Be3Al2Si6O18 (space group P6/mcc); DFT-HSE06; theoretical least direct gap 7.32 eV [measured: band gap = 8.9 eV (single crystal, 300 K, estimate from VUV reflection and luminescence excitation spectra)]
Cs3Sb2Br9 (space group P-3m1), on the r2SCAN+rVV10 structure; HSE06 with spin-orbit coupling; theoretical least direct gap 2.27 eV [measured: optical gap = 2.3 eV (powder)]